Calculated properties

When unstrained HfS3 (P21/m) is measured, the highest zone-centre phonon is 524 cm⁻¹ (298 K, Ag mode, Raman). When hafnium trisulfide (P21/m) (+1% strain applied along the [100] axis) is calculated with rVV10 (remark: without LO-TO splitting), the highest Γ-point phonon frequency is 492 cm⁻¹.
We ran PET-OMat-S (machine-learned potential) on ordered Cd0.4Hg0.6S0.6Se0.4 (Imm2) ((001) plane strained biaxially by +2.4%) (remark: without LO-TO splitting) and found that its highest Γ-point phonon frequency is 236 cm⁻¹.
When TiSi2C3 (P3m1) is calculated with PBEsol (remark: without LO-TO splitting), the highest Γ-point phonon frequency is 816 cm⁻¹.
Measurements on FeGa3 (P42/mnm) find a highest zone-centre phonon of 332.5 cm⁻¹ (tetragonal, single crystal, 300 K, infrared reflectance). We ran PBEsol on iron trigallide (P42/mnm) (remark: without LO-TO splitting) and found that its highest Γ-point phonon frequency is 346 cm⁻¹.
We ran PBEsol on BaSrZnAs2 (Cmc21) (remark: without LO-TO splitting) and found that its highest Γ-point phonon frequency is 188 cm⁻¹.
When V3Mo2 (R-3m) is calculated with SevenNet-0 (machine-learned potential) (remark: without LO-TO splitting), the highest Γ-point phonon frequency is 201 cm⁻¹.
When rock-salt barium telluride ((001) plane strained biaxially by -1.5%) is calculated with r2SCAN (remark: without LO-TO splitting), the highest Γ-point phonon frequency is 104 cm⁻¹.
When CsBaF3 (R3c) is calculated with PET-MAD-S 1.6 (machine-learned potential) (remark: without LO-TO splitting), the highest Γ-point phonon frequency is 373 cm⁻¹.
We ran HSE06 on Ba3Sc2Cu2O5Se2 (I4/mmm) (in the unit cell of Ba3Sc2Cu2O5S2) (remark: without LO-TO splitting) and found that its highest Γ-point phonon frequency is 743 cm⁻¹.
We ran PBEsol on scandium disilicide (P21/m) (in the unit cell of TiSi2) (remark: without LO-TO splitting) and found that its highest Γ-point phonon frequency is 495 cm⁻¹.
We ran r2SCAN+rVV10 on I-copper tungsten sulfide (I-42m) (remark: without LO-TO splitting) and found that its highest Γ-point phonon frequency is 462 cm⁻¹.
When VMnIn (I4mm) is calculated with r2SCAN (remark: without LO-TO splitting), the highest Γ-point phonon frequency is 345 cm⁻¹.
We ran PBEsol on IrGa2 (Fm-3m) (remark: without LO-TO splitting) and found that its highest Γ-point phonon frequency is 189 cm⁻¹.
We ran r2SCAN on MnCo2Ge (Fm-3m) (P = 2.5 GPa) (remark: without LO-TO splitting) and found that its highest Γ-point phonon frequency is 288 cm⁻¹.
We ran HSE06 on ZrAl3-type Pd3In (I4/mmm) (+2% uniaxial strain along [001]) (remark: without LO-TO splitting) and found that its highest Γ-point phonon frequency is 197 cm⁻¹.
We ran PET-OMAD-S (machine-learned potential) on Al3PBiSb (P3m1) (remark: without LO-TO splitting) and found that its highest Γ-point phonon frequency is 419 cm⁻¹.
We ran PET-OMat-S (machine-learned potential) on Ba4Mg (I4/m) (remark: without LO-TO splitting) and found that its highest Γ-point phonon frequency is 146 cm⁻¹.
In the lab, NbS2 (3-layer polytype, R3m) shows a highest zone-centre phonon of 450 cm⁻¹ (Raman spectroscopy). We ran GFN1-xTB (tight binding) on niobium disulfide (R-3m) (remark: without LO-TO splitting) and found that its highest Γ-point phonon frequency is 355 cm⁻¹.
We ran HSE06 on La2FeAlO6 (I4/m) (remark: not the ground state; without LO-TO splitting) and found that its highest Γ-point phonon frequency is 752 cm⁻¹.
When AlBP2 (P-4m2) is calculated with r2SCAN (remark: without LO-TO splitting), the highest Γ-point phonon frequency is 702 cm⁻¹.
When Zr2Co (I4/mcm) is calculated with HSE06 (remark: without LO-TO splitting), the highest Γ-point phonon frequency is 212 cm⁻¹.
When CoCu2In2 (P3m1) is calculated with PBEsol (remark: without LO-TO splitting), the highest Γ-point phonon frequency is 224 cm⁻¹.
We ran PBEsol on Co2Ag3 (R-3m) (remark: without LO-TO splitting) and found that its highest Γ-point phonon frequency is 228 cm⁻¹.
When AuPS2 (Pm) is calculated with r2SCAN+D4 (remark: without LO-TO splitting), the highest Γ-point phonon frequency is 594 cm⁻¹.
We ran PET-MAD-S 1.6 (machine-learned potential) on ordered Mg0.5Cd0.5Te0.5S0.5 (Pm) (+5.4% [001]/[010] shear strain) (remark: without LO-TO splitting) and found that its highest Γ-point phonon frequency is 334 cm⁻¹.
When ordered Rb2S0.5Se0.5 (P4/mmm) is calculated with HSE03+SOC (remark: without LO-TO splitting), the highest Γ-point phonon frequency is 155 cm⁻¹.
We ran HSE06 on ordered K0.5Rb1.5PdH2 (Amm2) (-1.6% strain applied along the [010] axis) (remark: without LO-TO splitting) and found that its highest Γ-point phonon frequency is 1640 cm⁻¹.
We ran HSE06 on Ga3AlN3Sb (Cm) (remark: without LO-TO splitting) and found that its highest Γ-point phonon frequency is 608 cm⁻¹.
When Ir2Mg3 (P-3m1) is calculated with BEEF-vdW (remark: without LO-TO splitting), the highest Γ-point phonon frequency is 325 cm⁻¹.
We ran HSE06 on ordered Hf0.75Ti0.25RhBi (P-43m) (remark: without LO-TO splitting) and found that its highest Γ-point phonon frequency is 216 cm⁻¹.
When RbYIn2F6 (R3) is calculated with PBEsol (remark: without LO-TO splitting), the highest Γ-point phonon frequency is 443 cm⁻¹.
We ran HSE06 on CaZn3SeTeS2 (Pmm2) (remark: without LO-TO splitting) and found that its highest Γ-point phonon frequency is 313 cm⁻¹.